First-principles data

| compound | symmetry | system | functional | computed energy band gap [eV] | experiment |
|---|---|---|---|---|---|
| zinc-blende cadmium selenide(1 1 0) surface | - | film 8.6 angstroms in thickness | HSE06@PBE | 2.2 | bulk CdSe (sphalerite, F-43m): band gap 1.7 eV (300 K, direct) |
| monoclinic AlInGa4As6(0 1 0) surface | Cm, no. 8 | film 12.2 angstroms in thickness | PBEsol | 0.8 | - |
| Mo2SeSTe2 | - | two-dimensional structure | LDA | 1.2 | - |
| zinc-blende ZnS | - | - | AM05 | 2.0 | band gap 3.68 eV (cubic, 298 K) |
| hcp copper(10-11) surface | P6_3/mmc, no. 194 | film 5.9 angstroms in thickness | PBEsol+D3(BJ) | 0.0 | bulk Cu (Fm-3m): band gap 0 eV (a metal, no gap) |
| orthorhombic BaPbS2O8 | Pmc2_1, no. 26 | - | HSE06@PBE | 5.8 | - |
| monoclinic Ag2Cu3Al5 | C2/m, no. 12 | - | PW91 | 0.0 | - |
| tolbachite (copper(II) chloride) | - | - | PBE0 | 3.1 | - |
| monoclinic Ge3STe2(0 1 0) surface | Cm, no. 8 | film 6.1 angstroms in thickness | HSE06 | 0.8 | - |
| beta-gallium oxide(1 0 0) surface | C2/m, no. 12 | film 11.9 angstroms in thickness | HSE06@PBE | 3.9 | bulk Ga2O3 (β, C2/m): optical gap 4.7 eV (single crystal, (100) face, UV transmission) |
| trigonal GaAl2N3 | P-3m1, no. 164 | - | r²SCAN | 3.6 | GaAl2N3 (alloy, P63mc): band gap 4.87 eV (film, optical transmittance and reflectance) |
| orthorhombic Mg6SbPAs2 | Fmm2, no. 42 | - | PBEsol | 0.9 | - |
| ScNbS4 | P2/m | sheet, 3 layers | PBEsol | 0.0 | - |
| Bi4Te3S3 | - | two-dimensional structure | PBE0@PBE | 1.5 | - |
| hexagonal SiGeO4 | P6_3mc, no. 186 | - | LDA | 4.2 | - |
| B1 lithium chloride | - | - | GW (G₀W₀@PBE) | 9.0 | optical gap 8.6 eV (lowest absorption peak) |